compound  space group  system  theory  remark  result  measured
rhombohedral Cu3Hg2S3Te2  R3m  -  r²SCAN  without LO-TO splitting  highest optical phonon frequency at Γ 320 cm-1  -
trigonal HfY2As3  P-3m1  -  r²SCAN  -  ρ(300 K) 26.2 μΩ-cm  -
Cd2Mg3ZnS6  P1  -  HISS  -  computed VBM–CBM gap 3.87 eV  -
triclinic K2SrSiS3Se  P1  -  PBEsol  -  hole effective mass (harmonic mean over directions) 1.350 m0  -
monoclinic In3PAsSb  Cm  -  PET-OMAD-S (machine-learned potential)  -  G_VRH 24.10 GPa; aggregate Young's modulus Y (VRH) 62.67 GPa; Voigt-Reuss-Hill Poisson ratio ν_VRH 0.300; Vickers hardness (empirical model) 3.640 GPa; longitudinal sound velocity vl (polycrystalline) 3.941 km s⁻¹; isotropic aggregate VS 2.106 km s⁻¹  -
Co4Pd5  I4/mmm  -  LDA  -  electronic DOS in a window of about ±0.2 eV centered on the Fermi energy 0.799 states/eV per atom; near-EF spin polarization -61.12 %; maximum atom-resolved spin moment 1.843 Bohr magnetons  -
AgIn5S4Se4  P-42m  -  PBEsol  -  K0 30 GPa  -
Rb3BAs2  C2/c  +1.8% shear strain between [001] and [010]  PBEsol  -  computed minimum direct energy gap 1.727 eV  -
monoclinic TiAgNa2F7  Cm  -  PBEsol  doubtful  electron band mass 2.90 m0  -
orthorhombic AuPt  Pmmn  -  MACE-MPA-0 (machine-learned potential)  -  E_f 0.05 eV per atom  -
hexagonal Na3Sb  P6_3/mmc  -  r²SCAN  -  computed minimum direct energy gap 1.017 eV  band gap 1.1 eV (hexagonal, n-type photocathode)
tetragonal ordered Ti0.5Zr0.5SnP  P4mm  -  PBEsol  -  electronic DOS in a window of about ±0.2 eV centered on the Fermi energy 0.497 states/eV per atom  -
orthorhombic NaBF4  -  at p = 1.5 GPa  PBE0  -  cell volume per atom 11.6 A^3/atom  NaBF4 (Cmcm) at ambient pressure: volume 12.11 Å³/atom (diffraction)
trigonal In3Pd2Ni  P-3m1  -  HSE06  -  electronic DOS in a window of about ±0.2 eV centered on the Fermi energy 0.260 states/eV per atom; G_VRH 33.73 GPa; aggregate Young's modulus Y (VRH) 93.16 GPa; c11 192.2 GPa; c12 105.1 GPa; c13 89.92 GPa  -
ilmenite TiNiO3  -  -  HSE06  not the ground state  maximum atom-resolved spin moment 1.740 Bohr magnetons  ordered moment 2.25 μB (ilmenite, for Ni)
cubic AlIrZrMg  F-43m  -  PET-OMat-S (machine-learned potential)  -  K0 139 GPa  -
rhombohedral SnSrLa2O6  R-3  -  PBEsol+D3(BJ)  -  cell volume per atom 15.3 A^3/atom  -
Ga3Al3Sb5As  P3m1  -  rSCAN  -  hole effective mass (harmonic mean over directions) 0.147 m0  -
LaAg2Al2  I4/mmm  -1.5% biaxial strain in the (110) plane  r2SCAN+SOC  -  cell volume per atom 21.2 A^3/atom  -
BSiPN4  R3  +3% biaxial strain in the (10-10) plane  sX-LDA  -  computed minimum direct energy gap 5.452 eV  -
monoclinic ordered CdS0.4Se0.2Te0.4  C2/m  -  PBEsol  -  E_f -0.40 eV per atom  -
orthorhombic TiAg2S3  Cmc2_1  -  r²SCAN  without LO-TO splitting  highest optical phonon frequency at Γ 438 cm-1  -
AlBN2  R3m  +1.5% uniaxial strain along [0001]  PBEsol  -  cell volume per atom 8.3 A^3/atom  -
tetragonal ordered ZnGe0.5Si0.5N2  I-4  -1% (001) biaxial strain  PET-MAD-S 1.6 (machine-learned potential)  -  cell volume per atom 10.7 A^3/atom  -
orthorhombic Au5Ag3V2  Amm2  -  SevenNet-0 (machine-learned potential)  doubtful: it relaxed to a cell whose proportions differ from the given one's by over 8%  E_f 0.05 eV per atom  -
β-Si3N4  P6_3/m  under uniaxial strain of +2% in the [0001] direction  PBEsol  -  cell volume per atom 10.6 A^3/atom  unstrained Si3N4 (P63/m): volume 10.39 Å³/atom (150 K, diffraction)
Sb3O4I  P4/mmm  -  OFR2  -  hole effective mass (harmonic mean over directions) 1.366 m0  -
tetragonal Pd4Mo  I4/m  (001)-plane biaxial strain: +3%, cell clamped out of plane  SCAN  -  electronic DOS in a window of about ±0.2 eV centered on the Fermi energy 0.812 states/eV per atom  -
rhombohedral ordered Cd0.6Zn0.4Te  R3m  under uniaxial strain of +3% in the [11-20] direction  PBEsol  -  lowest q = 0 optical phonon frequency ν_opt (minus sign if imaginary) 21.95 cm-1  -
trigonal Al3In3As2Sb4  P3m1  -  r²SCAN  -  cell volume per atom 30.0 A^3/atom  -
BaSn2S3  I4/mmm  -  HSE06  -  computed minimum direct energy gap 0.851 eV  -
alpha-SnSe  -  under uniaxial strain of -1.6% in the [100] direction  LDA  -  lowest q = 0 optical phonon frequency ν_opt (minus sign if imaginary) 36.43 cm-1  -